r2SCAN, quasi-harmonic to first order predicts that tetragonal MgCu₂SiSe₄ (I4̄2m, tetragonal) has a direction-averaged linear expansion coefficient αL(300 K) computed with the r2SCAN functional of 9.0 10⁻⁶/K, an average linear thermal expansion coefficient from 300 to 1000 K calculated with r2SCAN of 9.7 10⁻⁶/K, a mode-averaged Grüneisen parameter at room temperature calculated with the r²SCAN functional of 1.01, a r2SCAN thermal pressure coefficient at room temperature of 1.75 MPa/K, a r2SCAN lattice thermal expansion coefficient (1/a)(da/dT) at room temperature of 8.3 10⁻⁶/K and a linear thermal expansion coefficient along the b axis at room temperature (r2SCAN) of 8.3 10⁻⁶/K. r2SCAN, quasi-harmonic to first order predicts that fcc samarium metal has a direction-averaged linear expansion coefficient αL(300 K) computed with the r2SCAN functional of 7.83 10⁻⁶/K, an average linear thermal expansion coefficient from 300 to 1000 K calculated with r2SCAN of 8.4 10⁻⁶/K, a mode-averaged Grüneisen parameter at room temperature calculated with the r²SCAN functional of 0.66 and a r2SCAN thermal pressure coefficient at room temperature of 0.83 MPa/K. As measured, Sm (R-3m) has a Grüneisen parameter of 0.6. As measured, Sm (rhombohedral, R-3m) has a linear thermal expansion coefficient of 12.7 10⁻⁶/K. r2SCAN+rVV10, quasi-harmonic to first order gives rhombohedral Cr₃ScMg₂S₈ (R3̄m, rhombohedral) a direction-averaged linear expansion coefficient αL(300 K) computed with the r2SCAN functional of 6.6 10⁻⁶/K, an average linear thermal expansion coefficient from 300 to 1000 K calculated with r2SCAN of 7.6 10⁻⁶/K, a mode-averaged Grüneisen parameter at room temperature calculated with the r²SCAN functional of 0.89 and a r2SCAN thermal pressure coefficient at room temperature of 1.67 MPa/K. r2SCAN, quasi-harmonic to first order predicts that Mg2V2O7 (P-1) has a direction-averaged linear expansion coefficient αL(300 K) computed with the r2SCAN functional of 12.4 10⁻⁶/K, a mode-averaged Grüneisen parameter at room temperature calculated with the r²SCAN functional of 1.23, a r2SCAN thermal pressure coefficient at room temperature of 3.03 MPa/K, a r2SCAN lattice thermal expansion coefficient (1/a)(da/dT) at room temperature of -0.3 10⁻⁶/K, a linear thermal expansion coefficient along the b axis at room temperature (r2SCAN) of 11.4 10⁻⁶/K and a thermal expansion coefficient along the c axis at room temperature calculated with r2SCAN of 25.5 10⁻⁶/K. r2SCAN, quasi-harmonic to first order predicts that Y3Ni4Ga4 (I-43m) has a direction-averaged linear expansion coefficient αL(300 K) computed with the r2SCAN functional of 11.25 10⁻⁶/K, an average linear thermal expansion coefficient from 300 to 1000 K calculated with r2SCAN of 11.8 10⁻⁶/K, a mode-averaged Grüneisen parameter at room temperature calculated with the r²SCAN functional of 1.61 and a r2SCAN thermal pressure coefficient at room temperature of 3.64 MPa/K. r2SCAN, quasi-harmonic to first order predicts that tetragonal GdB₂C₂ (P4/mbm, tetragonal) has a direction-averaged linear expansion coefficient αL(300 K) computed with the r2SCAN functional of 5.8 10⁻⁶/K, an average linear thermal expansion coefficient from 300 to 1000 K calculated with r2SCAN of 7.3 10⁻⁶/K, a mode-averaged Grüneisen parameter at room temperature calculated with the r²SCAN functional of 1.19 and a r2SCAN thermal pressure coefficient at room temperature of 2.69 MPa/K. r2SCAN, quasi-harmonic to first order predicts that trigonal CuSrNa (P3̄m1, trigonal) has a direction-averaged linear expansion coefficient αL(300 K) computed with the r2SCAN functional of 25.9 10⁻⁶/K, a mode-averaged Grüneisen parameter at room temperature calculated with the r²SCAN functional of 0.78, a r2SCAN thermal pressure coefficient at room temperature of 0.90 MPa/K, a r2SCAN lattice thermal expansion coefficient (1/a)(da/dT) at room temperature of 24.1 10⁻⁶/K, a linear thermal expansion coefficient along the b axis at room temperature (r2SCAN) of 24.1 10⁻⁶/K and a thermal expansion coefficient along the c axis at room temperature calculated with r2SCAN of 29.6 10⁻⁶/K. r2SCAN, quasi-harmonic to first order predicts that triclinic Ga₂BaSiSe₆ (P1, triclinic) has a direction-averaged linear expansion coefficient αL(300 K) computed with the r2SCAN functional of 13.9 10⁻⁶/K, an average linear thermal expansion coefficient from 300 to 1000 K calculated with r2SCAN of 14.3 10⁻⁶/K, a mode-averaged Grüneisen parameter at room temperature calculated with the r²SCAN functional of 0.86 and a r2SCAN thermal pressure coefficient at room temperature of 1.22 MPa/K. r2SCAN, quasi-harmonic to first order predicts that rhombohedral Ti₄ScS₈ (R3̄m, rhombohedral) has a direction-averaged linear expansion coefficient αL(300 K) computed with the r2SCAN functional of 13.0 10⁻⁶/K, an average linear thermal expansion coefficient from 300 to 1000 K calculated with r2SCAN of 14.3 10⁻⁶/K, a mode-averaged Grüneisen parameter at room temperature calculated with the r²SCAN functional of 1.292 and a r2SCAN thermal pressure coefficient at room temperature of 2.54 MPa/K. r2SCAN, quasi-harmonic to first order gives neodymium aluminum oxide perovskite (R3̄c, rhombohedral) a direction-averaged linear expansion coefficient αL(300 K) computed with the r2SCAN functional of 8.0 10⁻⁶/K, an average linear thermal expansion coefficient from 300 to 1000 K calculated with r2SCAN of 9.7 10⁻⁶/K, a mode-averaged Grüneisen parameter at room temperature calculated with the r²SCAN functional of 1.70 and a r2SCAN thermal pressure coefficient at room temperature of 4.85 MPa/K. Experiment gives NdAlO3 (R-3c) a linear thermal expansion coefficient of 10 10⁻⁶/K (trigonal, single crystal). r2SCAN, quasi-harmonic to first order predicts that tetragonal TmB₂C₂ (P4/mbm, tetragonal) has a direction-averaged linear expansion coefficient αL(300 K) computed with the r2SCAN functional of 6.52 10⁻⁶/K, an average linear thermal expansion coefficient from 300 to 1000 K calculated with r2SCAN of 8.0 10⁻⁶/K, a mode-averaged Grüneisen parameter at room temperature calculated with the r²SCAN functional of 1.32 and a r2SCAN thermal pressure coefficient at room temperature of 3.21 MPa/K. r2SCAN, quasi-harmonic to first order predicts that zinc-blende GaP (F-43m) has a direction-averaged linear expansion coefficient αL(300 K) computed with the r2SCAN functional of 5.2 10⁻⁶/K, an average linear thermal expansion coefficient from 300 to 1000 K calculated with r2SCAN of 6.1 10⁻⁶/K, a mode-averaged Grüneisen parameter at room temperature calculated with the r²SCAN functional of 0.76, a r2SCAN thermal pressure coefficient at room temperature of 1.36 MPa/K, a r2SCAN lattice thermal expansion coefficient (1/a)(da/dT) at room temperature of 5.2 10⁻⁶/K and a linear thermal expansion coefficient along the b axis at room temperature (r2SCAN) of 5.2 10⁻⁶/K. Experimentally, it has a linear thermal expansion coefficient of 4.89 10⁻⁶/K (300 K, handbook value), a Grüneisen parameter of 0.76 (high-temperature value, thermal expansion) and a linear thermal expansion coefficient of 5.3 10⁻⁶/K (cubic). r2SCAN, quasi-harmonic to first order gives cadmium tin diphosphide chalcopyrite a direction-averaged linear expansion coefficient αL(300 K) computed with the r2SCAN functional of 5.5 10⁻⁶/K, an average linear thermal expansion coefficient from 300 to 1000 K calculated with r2SCAN of 6.2 10⁻⁶/K, a mode-averaged Grüneisen parameter at room temperature calculated with the r²SCAN functional of 0.72, a r2SCAN thermal pressure coefficient at room temperature of 1.06 MPa/K, a r2SCAN lattice thermal expansion coefficient (1/a)(da/dT) at room temperature of 6.2 10⁻⁶/K and a linear thermal expansion coefficient along the b axis at room temperature (r2SCAN) of 6.2 10⁻⁶/K. r2SCAN, quasi-harmonic to first order predicts that cubic Pd₁₀Mg₅Si₁₆ (F4̄3m, cubic) has a direction-averaged linear expansion coefficient αL(300 K) computed with the r2SCAN functional of 10.02 10⁻⁶/K, an average linear thermal expansion coefficient from 300 to 1000 K calculated with r2SCAN of 10.9 10⁻⁶/K, a mode-averaged Grüneisen parameter at room temperature calculated with the r²SCAN functional of 1.58 and a r2SCAN thermal pressure coefficient at room temperature of 3.65 MPa/K. r2SCAN, quasi-harmonic to first order predicts that antiperovskite PbSc₃B has a direction-averaged linear expansion coefficient αL(300 K) computed with the r2SCAN functional of 9.46 10⁻⁶/K, an average linear thermal expansion coefficient from 300 to 1000 K calculated with r2SCAN of 10.3 10⁻⁶/K, a mode-averaged Grüneisen parameter at room temperature calculated with the r²SCAN functional of 1.32 and a r2SCAN thermal pressure coefficient at room temperature of 2.35 MPa/K. r2SCAN, quasi-harmonic to first order predicts that hexagonal Ti₃HgN₂ (P6₃/mmc, hexagonal) has a direction-averaged linear expansion coefficient αL(300 K) computed with the r2SCAN functional of 7.98 10⁻⁶/K, an average linear thermal expansion coefficient from 300 to 1000 K calculated with r2SCAN of 9.1 10⁻⁶/K, a mode-averaged Grüneisen parameter at room temperature calculated with the r²SCAN functional of 1.60 and a r2SCAN thermal pressure coefficient at room temperature of 4.25 MPa/K. r2SCAN, quasi-harmonic to first order predicts that Sc2HfN3 (I4/mmm) has a direction-averaged linear expansion coefficient αL(300 K) computed with the r2SCAN functional of 6.6 10⁻⁶/K, an average linear thermal expansion coefficient from 300 to 1000 K calculated with r2SCAN of 8.0 10⁻⁶/K, a mode-averaged Grüneisen parameter at room temperature calculated with the r²SCAN functional of 1.66 and a r2SCAN thermal pressure coefficient at room temperature of 4.62 MPa/K. r2SCAN, quasi-harmonic to first order gives monoclinic Ta₃LiO₈ (P2₁/c, monoclinic) a direction-averaged linear expansion coefficient αL(300 K) computed with the r2SCAN functional of 8.5 10⁻⁶/K, an average linear thermal expansion coefficient from 300 to 1000 K calculated with r2SCAN of 10.0 10⁻⁶/K, a mode-averaged Grüneisen parameter at room temperature calculated with the r²SCAN functional of 1.09 and a r2SCAN thermal pressure coefficient at room temperature of 2.95 MPa/K. r2SCAN, quasi-harmonic to first order gives hexagonal GaNbScC (P6̄m2, hexagonal) a direction-averaged linear expansion coefficient αL(300 K) computed with the r2SCAN functional of 7.1 10⁻⁶/K, an average linear thermal expansion coefficient from 300 to 1000 K calculated with r2SCAN of 7.93 10⁻⁶/K, a mode-averaged Grüneisen parameter at room temperature calculated with the r²SCAN functional of 1.30 and a r2SCAN thermal pressure coefficient at room temperature of 2.92 MPa/K. r2SCAN, quasi-harmonic to first order predicts that Sc3S4 (I4/mmm) has a direction-averaged linear expansion coefficient αL(300 K) computed with the r2SCAN functional of 11.0 10⁻⁶/K, an average linear thermal expansion coefficient from 300 to 1000 K calculated with r2SCAN of 12.0 10⁻⁶/K, a mode-averaged Grüneisen parameter at room temperature calculated with the r²SCAN functional of 1.50 and a r2SCAN thermal pressure coefficient at room temperature of 2.83 MPa/K. r2SCAN, quasi-harmonic to first order gives FeTiTe (F-43m) a direction-averaged linear expansion coefficient αL(300 K) computed with the r2SCAN functional of 8.2 10⁻⁶/K, an average linear thermal expansion coefficient from 300 to 1000 K calculated with r2SCAN of 8.7 10⁻⁶/K, a mode-averaged Grüneisen parameter at room temperature calculated with the r²SCAN functional of 1.68 and a r2SCAN thermal pressure coefficient at room temperature of 3.78 MPa/K. r2SCAN, quasi-harmonic to first order predicts that cubic Fe₄NbZr (F4̄3m, cubic) has a direction-averaged linear expansion coefficient αL(300 K) computed with the r2SCAN functional of 7.83 10⁻⁶/K, an average linear thermal expansion coefficient from 300 to 1000 K calculated with r2SCAN of 8.3 10⁻⁶/K, a mode-averaged Grüneisen parameter at room temperature calculated with the r²SCAN functional of 1.27 and a r2SCAN thermal pressure coefficient at room temperature of 3.48 MPa/K. r2SCAN, quasi-harmonic to first order gives CaCo2O4 (Pnma) a direction-averaged linear expansion coefficient αL(300 K) computed with the r2SCAN functional of 7.1 10⁻⁶/K, an average linear thermal expansion coefficient from 300 to 1000 K calculated with r2SCAN of 8.91 10⁻⁶/K, a mode-averaged Grüneisen parameter at room temperature calculated with the r²SCAN functional of 1.41 and a r2SCAN thermal pressure coefficient at room temperature of 4.44 MPa/K. r2SCAN, quasi-harmonic to first order gives TiMo2AlC2 (P63/mmc) a direction-averaged linear expansion coefficient αL(300 K) computed with the r2SCAN functional of 6.8 10⁻⁶/K, an average linear thermal expansion coefficient from 300 to 1000 K calculated with r2SCAN of 8.05 10⁻⁶/K, a mode-averaged Grüneisen parameter at room temperature calculated with the r²SCAN functional of 1.74 and a r2SCAN thermal pressure coefficient at room temperature of 4.61 MPa/K. When it is measured, the linear thermal expansion coefficient is 9 10⁻⁶/K (polycrystal, 98.3% dense, 350 to 1100 K).